{"formula": "ordered In0.8Al0.2P0.6Sb0.4", "sg": "I-4m2, #119", "xc": "DFT-PBEsol", "elastic stiffness c33 [GPa]": 81.59, "elastic stiffness c44 [GPa]": 35.96, "Poisson's ratio (Hill)": 0.290, "Vickers hardness HV from an empirical formula [GPa]": 4.271, "vL (polycrystal) [km/s]": 4.416, "transverse elastic wave velocity in the polycrystal [km/s]": 2.401}
{"formula": "Fe3Co2Pt4Ni3", "sg": "P2/m", "xc": "DFT-PBEsol", "unit cell dimension a [Å]": 5.211, "lattice parameter b [Å]": 3.652, "lattice parameter c [Å]": 8.140, "crystal density [g/cm3]": 13.89, "mean nearest-neighbor separation [Å]": 2.542, "∠(a, c) of the conventional cell [degrees]": 106.6}
{"formula": "Al6GaP4As3", "sg": "R3m, #160", "case": "+1.6% (0001) biaxial strain, out-of-plane dimension fixed", "xc": "SCAN+rVV10", "theoretical minimum direct band gap [eV]": 1.779}
{"formula": "TaNi4Al5", "sg": "P4/mmm, #123", "case": "biaxial ε∥ = +1%, (001) plane", "xc": "DFT-r2SCAN", "strain along the (001) plane normal [%]": -1.149}
{"formula": "PbSi8C", "sg": "R3m, #160", "xc": "GFN1-xTB (tight binding)", "lowest ω_opt(Γ) (< 0 if imaginary) [1/cm]": -46.28}
{"formula": "chalcopyrite CdSiAs2", "sg": "I-42d", "xc": "SCAN", "50th-percentile optical transition energy [eV]": 3.762}
{"formula": "MgRhCo2C", "sg": "P4/mmm, #123", "case": "+2.25% (001) biaxial strain, out-of-plane dimension fixed", "xc": "DFT (LDA)", "remark": "doubtful: the smearing may have much effect on the result", "magnetic moment per atom [μ_B/atom]": 0.15}
{"formula": "B2 TiPd", "case": "external pressure of 5 GPa", "xc": "SCAN", "volume per atom [Å^3/atom]": 15.1, "observed": "TiPd (Pm-3m) at ambient pressure: volume = 16.08 Å³/atom (diffraction)"}
{"formula": "Cr2Pt2AgAu3", "sg": "Fmmm, #69", "xc": "r²SCAN+rVV10", "magnetic moment per atom [μ_B/atom]": 1.04}
{"formula": "Ga2AlN3", "sg": "C222, #21", "xc": "PET-OMAD-S (machine-learned potential)", "volume per atom [Å^3/atom]": 11.1}
{"formula": "Cd3Zn3SeTe5", "sg": "P3m1, #156", "xc": "PET-MAD-S 1.6 (machine-learned potential)", "enthalpy of formation [eV atom⁻¹]": -0.58}
{"formula": "Na2ScBiSe2S2", "sg": "P2/m, #10", "case": "biaxial ε∥ = +1.5%, (001) plane", "xc": "DFT-PBEsol", "remark": "doubtful", "electron band mass [mₑ]": 0.76}
{"formula": "Y2Cr2Si3", "sg": "C2/m, #12", "xc": "revTPSS", "remark": "doubtful: it includes the strain energy of another functional's geometry", "enthalpy of formation [eV atom⁻¹]": -0.29}
{"formula": "V2Ir", "sg": "I4/mmm, #139", "xc": "DFT-PBEsol", "remark": "without LO-TO splitting", "highest-frequency Γ mode without LO–TO splitting [1/cm]": 358}
{"formula": "NaMg2AlSeS3", "sg": "Cm, #8", "case": "biaxial ε∥ = +1%, (010) plane", "xc": "DFT-HSE06", "electron band mass [mₑ]": 0.27}
{"formula": "Pt5Ni4Cu", "sg": "P4/mmm, #123", "xc": "DFT (LDA)", "DOS within ~0.2 eV of EF [states/eV per atom]": 1.610, "spin polarization near EF [%]": -10.81, "highest spin moment of any atom [μB]": 0.308}
{"formula": "MgZnCu2N", "sg": "P4/mmm, #123", "xc": "MACE-MPA-0 (machine-learned potential)", "remark": "doubtful: it relaxed to a cell whose proportions differ from the given one's by over 8%", "elastic stiffness c44 [GPa]": 9.06, "ω_max(Γ) of the simulation cell [1/cm]": 481.6, "Poisson's ratio (Hill)": 0.395, "vL (polycrystal) [km/s]": 4.495, "transverse elastic wave velocity in the polycrystal [km/s]": 1.871, "Debye temperature from elastic constants [K]": 265.5}
{"formula": "Sc3SnO", "sg": "Pm-3m", "xc": "DFT-HSE06", "theoretical band-gap energy [eV]": 0.00}
{"formula": "C2H2N4O12", "sg": "P21/c, #14", "case": "biaxial ε∥ = +2.4%, (010) plane", "xc": "HSE06+D3(BJ)", "theoretical minimum direct band gap [eV]": 6.007}
{"formula": "Ti6ZnSn", "sg": "P4/mmm, #123", "case": "uniaxially strained by -3% along [001], zero transverse strain", "xc": "DFT-r2SCAN", "DOS within ~0.4 eV of EF [states/eV per atom]": 1.185, "strain energy Es [meV/atom]": 8.977, "uniaxial stress (tension positive) [GPa]": -4.818}
{"formula": "Ni3In2Bi", "sg": "P6/mmm, #191", "case": "ordering with P6/mmm symmetry, 33% of pairs unlike", "xc": "DFT-HSE06", "remark": "doubtful: it includes the strain energy of another functional's geometry", "ΔE relative to the P-6m2 configuration [meV/atom]": 26.74}
{"formula": "Hf3SnSe7Te", "sg": "P3m1, #156", "case": "biaxial ε∥ = +1.6%, (0001) plane", "xc": "rev-vdW-DF2", "strain energy Es [meV/atom]": 4.620, "direction-averaged in-plane stress σip (positive for tension) [GPa]": 1.857}
{"formula": "ordered In0.5Ga0.5Bi", "sg": "Pmm2, #25", "case": "same cell size and shape as InGaSb2", "xc": "OFR2", "DOS within ~0.2 eV of EF [states/eV per atom]": 0.382, "mean magnitude of the group velocity on the Fermi surface [10⁵ m/s]": 10.39}
{"formula": "SiSe2", "sg": "C2/c, #15", "xc": "CHGNet 0.3.0+D3(BJ) (machine-learned potential)", "volume per atom [Å^3/atom]": 26.3, "observed": "SiSe2 (Ibam): volume = 28.28 Å³/atom (diffraction)"}